At the r²SCAN+rVV10 level, Rb₂PbCuBr₆ in Fm3̄m (remark: doubtful) shows an average DOS within approximately ±0.2 eV of the Fermi level of 0.207 states/eV per atom.
According to rigid-ion Morse (force field), GeSiO₄ in Cmmm has a Hill-averaged shear modulus GH of 150.4 GPa and a Hill Young's modulus EH of 385.7 GPa.
At the PBEsol level, NiCO₃ in R3̄c (uniaxially strained by +1% along [112̄0]) shows a largest on-site spin moment of 1.511 Bohr magnetons, a strain-induced change in total energy of 0.568 meV atom⁻¹ and a σ (uniaxial, tension positive) of 2.315 GPa. Measurements on NiCO3 (R-3c) find an ordered moment of 1.9 μB (for Ni, at 4.5 K, by neutron diffraction, on a powder).
According to RPBE, Ruddlesden-Popper Sr3Mo2O7 in I4/mmm (+2% biaxial strain in the (001) plane, other dimensions held) (remark: doubtful) has a strain-induced change in total energy of 10.41 meV atom⁻¹.
At the SevenNet-l3i5 (machine-learned potential) level, CuFeV₂O₇ in C2 ((010) plane strained biaxially by +0.8%) shows a volume of 12 A^3/atom.
According to PBE, LaN in Fm-3m (on the lattice of TmN) has a K0 of 295 GPa. Experimentally, LaN (rocksalt (B1), Fm-3m) has a bulk modulus of 135 GPa (powder, 300 K, high-pressure XRD).
According to PBE, PdPtCo₂O₄ in C2/m (uniaxially strained by +3% along [001]) has a volume of 11 A^3/atom.
At the PET-OMAD-S (machine-learned potential) level, monoclinic WP₂ (uniaxially strained by +2% along [001]) shows a volume of 15 A^3/atom. Experiment gives unstrained WP2 (C2/m) a volume of 14.60 Å³/atom (diffraction).
According to MACE-MPA-0 (machine-learned potential), InGa₂Al₃P₆ in P31m has a single-crystal elastic constant C44 of 36.12 GPa, a νH of 0.291, a calculated Vickers hardness (empirical relation) of 6.294 GPa, an aggregate compressional wave velocity VP of 6.535 km s⁻¹, a polycrystalline shear wave velocity of 3.547 km s⁻¹ and an elastic-constant Debye temperature TD of 422.0 K.
According to PBE, PdNi₃Ge₄ in Pm (uniaxially strained by +1% along [010]) has an average DOS within approximately ±0.2 eV of the Fermi level of 0.341 states/eV per atom, a strain-induced change in total energy of 0.437 meV atom⁻¹ and a σ (uniaxial, tension positive) of 0.948 GPa.
At the r2SCAN level, GeBi₄Te₇ in P3̄m1 (under an applied pressure of 4 GPa) shows a conduction-band effective mass of 0.05 mₑ. When GeBi4Te7 (P-3m1) is measured, the electron mass is 0.27 m_e (conductivity mass, strongly degenerate n-type, reflectivity).
According to r2SCAN, a 2D slab of NbSeTe has an average DOS within approximately ±0.2 eV of the Fermi level of 0.930 states/eV per atom.
At the PBEsol level, NbMoN₂ in Pmma (remark: doubtful: it includes the strain energy of another functional's geometry) shows a ΔE relative to the P3̄m1 ordered structure (25% unlike pairs) of -10.48 meV atom⁻¹.
According to SevenNet-l3i5+D3(BJ) (machine-learned potential), Be₂YN₂Cl in P6̄m2 has a Hill-averaged shear modulus GH of 52.45 GPa, a Hill Young's modulus EH of 139.8 GPa, a single-crystal elastic constant C11 of 202.3 GPa, a single-crystal elastic constant C12 of 131.8 GPa, a single-crystal elastic constant C13 of 45.16 GPa and a single-crystal elastic constant C33 of 425.8 GPa.
According to vdW-DF-C09, NaGaSeTe in P4/mmm (remark: doubtful: it includes the strain energy of another functional's geometry) has an E_f of -0.4 eV atom⁻¹.
At the PET-OMat-S (machine-learned potential) level, In3Al5N8 in Cm shows a volume of 12 A^3/atom.